Computed values

| Compound | Symmetry | Theory | Result | measured |
|---|---|---|---|---|
| Ca$_{3}$Cr$_{2}$Si$_{3}$O$_{12}$ | Ia$\bar{3}$d | vdW-DF2 | unit-cell parameter a 12.243 Å | a = 11.999 Å (garnet, 299 K, X-ray diffraction) |
| full-Heusler Ru$_{2}$VSi | - | r2SCAN+D4 | unit-cell parameter a 5.884 Å | - |
| HoIr | Pm$\bar{3}$m | hybrid DFT (HSE06) | unit-cell parameter a 3.385 Å | a = 3.383 Å (diffraction) |
| magnesium metasilicate ilmenite | - | vdW-DF3-opt2 | unit-cell parameter a 4.760 Å; cell parameter along the c axis 13.604 Å | a = 4.72, c = 13.52 Å (ilmenite) |
| Tl$_{2}$TeBr$_{6}$ | P4/mnc | hybrid DFT (HSE06) | unit-cell parameter a 7.576 Å; cell parameter along the c axis 11.181 Å | a = 7.468 Å (X-ray powder diffraction) |
| CaBi2 | Cmcm | optB86b-vdW | unit-cell parameter a 4.735 Å; cell length b 17.000 Å; cell parameter along the c axis 4.536 Å | a = 4.697, b = 17.069, c = 4.613 Å (diffraction, on the paper's own axes) |
| calcite-type cadmium(II) carbonate | - | hybrid DFT (HSE06) | unit-cell parameter a 4.938 Å; cell parameter along the c axis 16.524 Å | a = 4.92, c = 16.298 Å (calcite type (otavite), 299 K, X-ray diffraction) |
| Cs2SO4 | Pnma | DFT (PBEsol) | unit-cell parameter a 8.241 Å; cell length b 6.202 Å; cell parameter along the c axis 10.878 Å | a = 6.26 Å (oP28, on the paper's own axes) |
| gallium(III) chloride | C2/m | r2SCAN-L | unit-cell parameter a 12.156 Å; cell length b 6.836 Å; cell parameter along the c axis 7.089 Å; β angle 126.12 ° | - |
| Cu$_{3}$CdTi$_{4}$O$_{12}$ | Im$\bar{3}$ | DFT-LDA | unit-cell parameter a 7.289 Å | a = 7.39 Å (diffraction) |
| Eu$_{3}$Sb$_{4}$S$_{9}$ | Pnma | HSEsol | unit-cell parameter a 16.323 Å; cell length b 3.922 Å; cell parameter along the c axis 23.747 Å | a = 16.495, b = 4.031, c = 23.843 Å (diffraction, on the paper's own axes) |
| pyrite-type rhodium diselenide | Pa$\bar{3}$ | AM05 | unit-cell parameter a 5.984 Å | a = 6.002 Å (pyrite, 66.7 at.% Se, X-ray powder diffraction) |
| ThCr2Si2-type LaPd$_{2}$As$_{2}$ | - | r2SCAN+D3 | unit-cell parameter a 4.302 Å; cell parameter along the c axis 10.380 Å | - |
| PrLuSe$_{3}$ | Cmcm | PBE0 | unit-cell parameter a 4.039 Å; cell length b 13.128 Å; cell parameter along the c axis 9.954 Å | a = 4.005, b = 12.996, c = 9.865 Å (single crystal, 193 K, single-crystal X-ray diffraction, on the paper's own axes) |
| sodium iridate | C2/m | hybrid DFT (HSE06) | unit-cell parameter a 5.450 Å; cell length b 9.392 Å; cell parameter along the c axis 5.589 Å; β angle 109.33 ° | a = 5.427, b = 9.395, c = 5.614 Å (monoclinic honeycomb, single crystal, x-ray diffraction, on the paper's own axes) |
| AsSe$_2$Tl | P2$_1$/c, #14 | r2SCANh | unit-cell parameter a 6.373 Å; cell length b 24.263 Å; cell parameter along the c axis 12.695 Å; β angle 108.41 ° | - |
| matlockite-type strontium fluoride chloride | P4/nmm | DFT-LDA | unit-cell parameter a 4.018 Å; cell parameter along the c axis 6.800 Å | a = 4.126, c = 6.958 Å |
| calciotantite (CaTa$_{4}$O$_{11}$) | - | AM05 | unit-cell parameter a 6.208 Å; cell parameter along the c axis 12.301 Å | a = 6.213, c = 12.265 Å (powder, Guinier X-ray diffraction) |
| spinel zinc thiochromite | Fd$\bar{3}$m | DFT (PBE) | unit-cell parameter a 10.011 Å | a = 9.94 Å (H1_1 (spinel type), diffraction) |
| calcite-type nickel(II) carbonate | - | BEEF-vdW | unit-cell parameter a 4.666 Å; cell parameter along the c axis 15.032 Å | a = 4.602, c = 14.729 Å (calcite structure, powder, 300 K, energy-dispersive XRD) |
| chromium gallium carbide | P6$_{3}$/mmc | DFT (PBEsol) | unit-cell parameter a 2.833 Å; cell parameter along the c axis 12.381 Å | a = 2.884, c = 12.605 Å (powder XRD) |
| full-Heusler Ru$_{2}$TiGe | - | AM05 | unit-cell parameter a 6.003 Å | a = 6.034 Å (polycrystal, 300 K, powder X-ray diffraction) |
| K4Nb2S11 | Pca21 | r2SCAN-L | unit-cell parameter a 13.219 Å; cell length b 7.456 Å; cell parameter along the c axis 18.021 Å | a = 13.107, b = 7.471, c = 17.966 Å (293 K, diffraction, on the paper's own axes) |
| chalcopyrite ZnGeAs2 | I-42d | DFT (PBEsol) | unit-cell parameter a 5.657 Å; cell parameter along the c axis 11.182 Å | a = 5.672, c = 11.153 Å (chalcopyrite, 298 K) |